Heusler TiCu2Al, at the lattice parameters of TiIr2Al / hybrid DFT (HSE06) / calculated band-gap energy: 0.0 eV
aluminum arsenate [P2_1] / DD-r2SCANH / calculated band-gap energy: 5.5 eV
Mg2Pd2TeSeO12 [C2] / hybrid DFT (HSE06) / calculated band-gap energy: 3.5 eV
molybdenum disulfide [Pa-3], at a pressure of 2 GPa / mBEEF / calculated band-gap energy: 0.0 eV
Zr4N3 [Cmmm], -1.2% isotropic strain within the (001) plane / OFR2 / calculated band-gap energy: 0.0 eV
FeCo3Pd [Imm2] / HISS / calculated band-gap energy: 0.0 eV
beta-dimolybdenum nitride, ε_[110] = +2.4%, uniaxial / DFT (LDA) / calculated band-gap energy: 0.0 eV [experiment: unstrained Mo2N (phase not stated): band gap 0 eV (a metal, no gap)]
perfluoronaphthalene (C10F8), uniaxial [010] strain of +2.4%, laterally clamped / HISS / calculated band-gap energy: 4.3 eV
Ti4SnC2Se [P-6m2], at 10 GPa / PBEsol+DMFT / calculated band-gap energy: 0.0 eV
Rb2GeClBr3 [Immm] / DFT (r2SCAN) / calculated band-gap energy: 1.4 eV
CsTaAs2O8 [C2/m], +1% biaxial strain in the (010) plane, other dimensions held / DFT (LDA) / calculated band-gap energy: 3.2 eV
ytterbium oxysulfide [P-3m1], at a pressure of 6 GPa / hybrid DFT (HSE06) (remark: 4f levels left out) / calculated band-gap energy: 4.3 eV
D022 niobium trialuminide, +1% isotropic strain within the (110) plane / revTPSS / calculated band-gap energy: 0.0 eV [experiment: unstrained NbAl3 (phase not stated): band gap 0 eV (metallic, no gap)]
Hf2SnS5Se [P3m1], -3% isotropic strain within the (0001) plane / r2SCANh / calculated band-gap energy: 0.9 eV
BaSbSe2F [P2_1/c] / evGW0@r2SCAN / calculated band-gap energy: 2.5 eV
C2H12F6N6Ti [C2/m], at a pressure of 2 GPa / HSE06+D3(BJ) / calculated band-gap energy: 4.3 eV
SrY2S3 [P-3m1], starting from P-3m1 structure 2 / hybrid DFT (HSE06) / calculated band-gap energy: 0.0 eV
Gd2BiO2 [I4/mmm], -1% isotropic strain within the (001) plane / DFT (r2SCAN) / calculated band-gap energy: 0.0 eV
In3Al2P5 [R3m] / M08-SO / calculated band-gap energy: 3.7 eV [experiment: In3Al2P5 (alloy, P63mc): band gap 2.23 eV (nanostructure, 300 K, photoluminescence)]
Sr4PBiSe [I4mm] / revTPSS / calculated band-gap energy: 0.3 eV
MgBi2O4 [C2/m], at a pressure of 6 GPa / GAM / calculated band-gap energy: 1.9 eV
Ca2MoSeO8 [I-4], +3.6% shear, axes [110] and [001] / DFT (r2SCAN) / calculated band-gap energy: 4.2 eV
Pb2Bi2Se5 [P-3m1], at the lattice parameters of Pb2Bi2S5 / rev-vdW-DF2 / calculated band-gap energy: 0.0 eV
MgSc2HfO [P4/mmm] / mBEEF / calculated band-gap energy: 0.0 eV